Computed values

Task: estimate the r2SCAN+rVV10 result for SnBe2Ag2S5 [P1, #1].
Answer: volume per atom 19.4 A^3/atom

Q: What does r2SCAN+U give for Fe2Ni3GeO11 [R3m, #160]?
A: The volume per atom is 10.9 A^3/atom.

Task: estimate the DFT-r2SCAN result for NdCoSi [I41md].
Answer: volume per atom 19.7 A^3/atom

Q: What does DFT-r2SCAN give for Ba3Sb2P4 [P21, #4]?
A: The volume per atom is 30.6 A^3/atom.

Task: estimate the DFT-r2SCAN result for K8MnGa4Al3O16(OH)4 [P1].
Answer: volume per atom 14.1 A^3/atom

Task: estimate the DFT-r2SCAN result for MoV2Sr3Ge3 [Pmmn, #59].
Answer: volume per atom 24.8 A^3/atom

Task: estimate the DFT-r2SCAN result for TiS [P-6m2].
Answer: volume per atom 14.8 A^3/atom
Experimentally, TiS (R-3m) has a volume of 14.86 Å³/atom (diffraction).

Q: What does r2SCAN+rVV10 give for MnLiAs [P4/nmm, #129]?
A: The volume per atom is 17.9 A^3/atom.
Experiment gives MnLiAs (P4/nmm) a volume of 18.72 Å³/atom (diffraction).

Task: estimate the DFT-r2SCAN result for Mo3HfO6 [P2/m, #10].
Answer: volume per atom 12.3 A^3/atom

Q: What does r2SCAN+rVV10 give for Al2NbC3 [P21/c, #14]?
A: The volume per atom is 11.7 A^3/atom.

Task: estimate the DFT-r2SCAN result for Pb2Cd2Sr3 [Immm, #71].
Answer: volume per atom 34.0 A^3/atom

Q: What does r2SCAN+rVV10 give for Zr2Te3F2 [C2/m, #12]?
A: The volume per atom is 25.9 A^3/atom.

Q: What does r2SCAN+rVV10 give for Al2MgSe4 [I-42m, #121]?
A: The volume per atom is 24.9 A^3/atom.

Q: What does DFT-r2SCAN give for ordered In0.25Ga0.75N [Pmn21, #31]?
A: The volume per atom is 12.3 A^3/atom.

Task: estimate the DFT-r2SCAN result for La5Al11 [Imm2].
Answer: volume per atom 25.6 A^3/atom

Task: estimate the r2SCAN+rVV10 result for TaY2S5 [R-3m, #166].
Answer: volume per atom 23.4 A^3/atom

Q: What does DFT-PBEsol give for YCoC [P42/mmc]?
A: The volume per atom is 14.6 A^3/atom.

Task: estimate the r2SCAN+rVV10 result for TeSeO4 [P21, #4].
Answer: volume per atom 14.5 A^3/atom
As measured, TeSeO4 (P1) has a volume of 15.14 Å³/atom (diffraction).

Q: What does DFT-r2SCAN give for Mn2BeSi3 [P4mm]?
A: The volume per atom is 10.5 A^3/atom.

Task: estimate the r2SCANh result for HfBaSe3 [Pnma, #62].
Answer: volume per atom 27.6 A^3/atom

Q: What does DFT-r2SCAN give for Lu2Fe3CoSi4 [C222]?
A: The volume per atom is 14.6 A^3/atom.

Task: estimate the DFT-r2SCAN result for ordered Sr0.5Ca0.5NiO2 [I4/mmm, #139] (no spin).
Answer: volume per atom 12.0 A^3/atom

Q: What does r2SCAN+U give for NiMo2O6 [Pbcn]?
A: The volume per atom is 10.9 A^3/atom.

Task: estimate the DFT-r2SCAN result for In4B [P2/m, #10].
Answer: volume per atom 23.0 A^3/atom